O2Si [I-43m, cubic] by DFT-PBE → volume 19.4 Å³ per atom; vs observed: O2Si (P3221): volume = 12.58 Å³/atom (298 K, diffraction)
L12 Al3Gd by DFT-r2SCAN → density 5.12 g/cm³, energy above competing phases 31 meV/atom, cohesive energy 4.12 eV/atom, states at Fermi level 0.27 per eV per atom; vs observed: Al3Gd (hexagonal, P63/mmc): density = 4.96 g/cm³
intermetallic Sr2Ca [P-3m1, trigonal] by PBEsol with the coupling to phonons → Sommerfeld coefficient γ 18.04 mJ/(mol K²)
palladium thorium oxide PdTh2O5 [C2/m, monoclinic] by DFT-r2SCAN → calculated band gap 0.18 eV
strontium cerium oxide Sr2CeO4 [I4/mmm, tetragonal] by DFT-PBE → density 5.00 g/cm³, energy above competing phases 161 meV/atom, cohesive energy 5.79 eV/atom
lithium strontium iron nitride LiSr3Fe2N3 [Cccm, orthorhombic] by DFT-r2SCAN → volume 17.9 Å³ per atom
yttrium tungsten boride YWB4 [Cmmm, orthorhombic] by DFT-PBE → density 8.22 g/cm³, energy above competing phases 7 meV/atom, cohesive energy 6.85 eV/atom, states at Fermi level 0.07 per eV per atom
potassium iron chloride K3Fe2Cl9 [R3m, rhombohedral] by r²SCAN+U+rVV10 → density 2.60 g/cm³, energy above competing phases -9 meV/atom
TlCaSiF7 [Cmcm] by DFT-r2SCAN → formation energy -3.27 eV per atom
AuBa2Cu2LaO7 [Pmmm, orthorhombic] by DFT-r2SCAN → largest atomic moment 0.47 μB, magnetisation 0.00 T, size of the spin polarisation at Fermi level 0.0 %, lead of parallel spins over the best other order -42 meV per magnetic atom
Lu2O2(SeO3) [Cc] by DFT-HSE06 → calculated least direct gap 4.60 eV, density 8.08 g/cm³, energy above competing phases 109 meV/atom
cesium yttrium fluoride Cs2YF6 [Fm-3m, cubic] by DFT-r2SCAN → formation energy -3.15 eV per atom
cesium silver copper fluoride Cs2AgCuF6 [Fm-3m, cubic] by DFT-HSE06 → volume 17.2 Å³ per atom
RbAuSe [Pmma] by DFT-r2SCAN → magnetic moment 0.00 μB per atom
sodium gallium hydride NaGa2H7 [P21/c, monoclinic] by DFT-r2SCAN → shear modulus 3.6 GPa, Young's modulus 9 GPa
radium zirconium titanium oxide Ra2ZrTiO6 [Amm2, orthorhombic] by r²SCANh → formation energy -3.43 eV per atom
La2Rh5Te3 [P-4m2] by DFT-r2SCAN → magnetic moment 0.27 μB per atom
intermetallic TiOs3 [Pm-3m, cubic] by DFT-PBE → density 17.56 g/cm³, cohesive energy 7.75 eV/atom, states at Fermi level 1.35 per eV per atom
manganese cobalt nickel germanide Mn2Co3NiGe2 [I-42d, tetragonal] by DFT-PBE → density 8.51 g/cm³, energy above competing phases 24 meV/atom, cohesive energy 4.60 eV/atom, states at Fermi level 0.57 per eV per atom
Pr2Mo4O15 [P-1] by r²SCAN+rVV10 (remark: 4f moments left out) → magnetic moment 0.00 μB per atom
bismuth manganese iron oxide Bi2MnFeO6 [Pc, monoclinic] by r²SCAN+U+rVV10 → formation energy -1.60 eV per atom
strontium lead bromide SrPbBr4 [P-1, triclinic] by DFT-HSE06 → calculated band gap 4.48 eV
TlAlF4 [P4/mmm] by r²SCAN+rVV10 → density 6.19 g/cm³, energy above competing phases 10 meV/atom, cohesive energy 4.89 eV/atom; vs observed: density = 6.09 g/cm³ (tetragonal)
BC2Li5 [C2/m, monoclinic] by DFT-r2SCAN → density 1.30 g/cm³, cohesive energy 3.75 eV/atom
LiPdSi [P4/nmm] by DFT-r2SCAN → density 4.63 g/cm³, cohesive energy 3.90 eV/atom, states at Fermi level 0.305 per eV per atom
lithium copper iron fluoride LiCuFeF6 [P42nm, tetragonal] by DFT-PBEsol → volume 10.9 Å³ per atom
intermetallic LaCoGa [P4/nmm, tetragonal] by DFT-r2SCAN → density 6.84 g/cm³, cohesive energy 4.24 eV/atom, states at Fermi level 0.669 per eV per atom
tantalum niobium bromide TaNb2Br7 [I4/mmm, tetragonal], NSP calculation by r²SCAN+D4 → formation energy -1.04 eV per atom
iron platinum hydride FePt3H [Pm-3m, cubic] by DFT-r2SCAN → magnetic moment 0.00 μB per atom
manganese niobium sulfide MnNb2S4 [Pc, monoclinic] by r²SCAN+rVV10 → density 4.98 g/cm³, cohesive energy 5.50 eV/atom; vs observed: Mn0.5NbS2 (alloy, hexagonal): density = 4.71 g/cm³
sodium copper palladium oxide Na6CuPd2O6 [Cmmm, orthorhombic] by DFT-r2SCAN → formation energy -1.16 eV per atom
europium platinum boride Eu3Pt7B2 [R-3m, rhombohedral] by DFT-r2SCAN → density 14.99 g/cm³, energy above competing phases -18 meV/atom, cohesive energy 5.82 eV/atom, states at Fermi level 0.56 per eV per atom